InSbSe₄ (P2/m, monoclinic), temperature: 300 by Boltzmann equation in r²SCAN+rVV10 => average frequency-normalised phonon linewidth at 300 K (Boltzmann transport, r2SCAN) 1.99 %, wave-like tunneling fraction of the lattice thermal conductivity at 300 K from the Boltzmann transport equation with r2SCAN 2.32 %
Sr₃SiO (Pnma, orthorhombic) by r2SCAN meta-GGA => mean atomic volume 25.7 Å3/atom [lab value: volume 25.54 Å³/atom (diffraction)]
TbSF (P4/nmm, tetragonal) by r2SCAN meta-GGA => maximum M2 (longitudinal acoustic mode) 4.47 10⁻¹⁵ s³/kg, max. Brillouin FOM (n⁷p²/ρv) 196.8 10⁻⁹ m² s/kg, orientation-averaged dn/dp 3.45 10⁻³ per GPa, maximum stress-optic constant C 6.58 per TPa
chalcopyrite copper aluminum diselenide by Boltzmann equation in r²SCAN => lattice thermal conductivity (κxx + κyy + κzz)/3 at 300 K (r2SCAN, BTE) 5.72 W m-1 K-1, minimum over directions of the lattice thermal conductivity κl at 300 K from r2SCAN Boltzmann transport 5.56 W m-1 K-1, highest-to-lowest directional ratio of lattice thermal conductivity κl at 300 K obtained by solving the BTE with r2SCAN force constants 1.09, average frequency-normalised phonon linewidth at 300 K (Boltzmann transport, r2SCAN) 1.75 %, wave-like tunneling fraction of the lattice thermal conductivity at 300 K from the Boltzmann transport equation with r2SCAN 1.96 %
MgHgSeS (P3m1, trigonal), (112̄0)-oriented surface by r²SCAN+rVV10 => surface energy σ 0.46 J m-2
Mg₃GeN₃ (R3̄, rhombohedral), (32̄1̄2)-oriented surface by r2SCAN meta-GGA => surface energy σ 1.08 J m-2
BaSF (C2/m, monoclinic) by r²SCAN+rVV10 => bulk modulus 51 GPa
hcp thulium (P6₃/mmc, hexagonal), (202̄1)-oriented surface by r²SCAN+rVV10 => workfunction 3.36 eV [lab value: Tm (hcp, P63/mmc): work function 3.12 eV (thermionic)]
HgZn₂S₃ (Cmc2₁, orthorhombic) by r²SCAN+rVV10 => G-modulus 26 GPa, Young's modulus (Y) 71 GPa
MnSnF₆ (R3̄, rhombohedral) by r²SCAN+rVV10 => bulk modulus 28 GPa
strontium aluminate (P2₁, monoclinic) by r2SCAN meta-GGA => lattice thermal conductivity along the most conductive direction at 300 K (r2SCAN) 2.88 W m-1 K-1
ZrSiPo (P4/nmm, tetragonal) by r2SCAN meta-GGA => mean atomic volume 24.8 Å3/atom